- rock-salt SrSe in Fm3̄m, geometry from r2SCAN plus rVV10 nonlocal correlation: RPA bulk modulus 48 GPa [measured: bulk modulus = 45.2 GPa (powder)]
- Ni₃B in Pnma: rVV10 volume 9.6 Å³/atom [measured: volume = 9.48 Å³/atom (293 K, diffraction)]
- Na₂O₂ in P6̄2m: revPBE volume 13.5 Å³/atom [measured: volume = 12.40 Å³/atom (diffraction)]
- YCd₄O₁₀B₃ in Cm, at the r2SCAN geometry: r²SCANh computed least direct gap 3.67 eV
- AuCdCsS₂ in Cmme: r²SCAN+rVV10 cohesive energy 3.29 eV per atom
- Cu₂Y in Imma: revPBE lattice constant a 4.314 Å, lattice constant b 6.936 Å, lattice constant c 7.439 Å [measured: a = 4.308, b = 6.891, c = 7.303 Å (diffraction, on the paper's own axes)]
- AlTi₂N in P6₃/mmc: BLYP isotropic shear modulus 105 GPa, isotropic Young's modulus 252 GPa, isotropic Poisson's ratio 0.202, elastic constant C11 277 GPa, elastic constant C12 61.1 GPa, elastic constant C13 83.7 GPa [measured: shear modulus = 120 GPa (speed of sound), Young's modulus = 286 GPa (MAX phase, hexagonal), Poisson's ratio = 0.18 (MAX phase, hexagonal)]
- rock-salt VN: rVV10 isotropic shear modulus 141 GPa, isotropic Young's modulus 362 GPa, isotropic Poisson's ratio 0.281, elastic constant C11 521 GPa, elastic constant C12 152 GPa, elastic constant C13 152 GPa [measured: shear modulus = 142 GPa (NaCl type), Young's modulus = 380 GPa (cubic, 298 K); VN (Fm-3m): Poisson's ratio = 0.256 (film, VRH average of measured elastic constants), C12 = 135 GPa (film, line-focus acoustic microscopy); VN (cubic, Fm-3m): C11 = 530 GPa (epitaxial single-crystal film on MgO(001), 1.2 um thick, SAW velocity directional variation)]
- rock-salt AgBr in Fm-3m: vdW-DF2 (remark: without LO-TO splitting) highest zone-center phonon 68 cm-1 [measured: highest zone-centre phonon = 85 cm⁻¹ (25 K, far-infrared reflection)]
- ZnS₂ in Pa3̄, at the r2SCAN geometry: HSE06 with spin-orbit coupling computed least direct gap 2.86 eV
- chalcopyrite SnCdP₂: HSEsol Debye temperature 299 K [measured: Debye temperature = 264 K (chalcopyrite)]
- B1 KI: HSE06 hybrid DFT Debye temperature 130 K [measured: Debye temperature = 131 K (calorimetric, limit T to 0 K)]
- FeB-type HfSi: DFT (PBEsol) formation energy -0.90 eV/atom [measured: formation enthalpy = -142.26 kJ/mol]
- rock-salt YS: RPBE longitudinal speed of sound 5.52 km/s, transverse speed of sound 2.95 km/s, Debye temperature 333 K [measured: longitudinal speed of sound = 5794 m/s (NaCl type, polycrystal), transverse speed of sound = 3.18 km/s (from the elastic constants, on a single crystal), Debye temperature = 387 K (NaCl structure, from elastic constants, from measured elastic constants)]
- Al₂CuO₄ in Fd3̄m: HSE06 hybrid DFT lattice constant a 8.081 Å [measured: a = 8.083 Å (X-ray diffraction)]
- NaB₃O₅ in P2₁/c: optB88-vdW formation energy -2.56 eV/atom [measured: formation enthalpy = -2299.1 kJ/mol (monoclinic, 298 K)]
- AgIO₃ in Pca2₁: vdW-DF3-opt2 volume 15.2 Å³/atom [measured: volume = 15.94 Å³/atom (diffraction)]
- spinel Cr₂CdS₄: vdW-DF2 magnetic moment 0.86 μB/atom [measured: saturation moment per atom = 0.793 μB (spinel, single crystal, 4.2 K, vapor transport grown)]
- EuB₆ in Pm3̄m: r2SCAN meta-GGA volume 10.2 Å³/atom [measured: volume = 10.51 Å³/atom (diffraction)]
- cubic MoAg₂O₄: PBE+U highest phonon at Γ with LO-TO splitting 834 cm⁻¹
- Co₃V in P6₃/mmc: r²SCANh lattice constant a 5.110 Å, lattice constant c 12.676 Å [measured: a = 5.032, c = 12.27 Å (diffraction)]
- rock-salt RbF in Fm-3m: HSEsol lattice constant a 5.588 Å [measured: a = 5.64 Å (298 K)]
- Pb in Fm3̄m: PBE0 volume 30.9 Å³/atom [measured: volume = 30.33 Å³/atom (diffraction)]
- RuO2 in Pa-3: r²SCAN0 (remark: in its own antiferromagnetic order) magnetic moment 0.00 μB/atom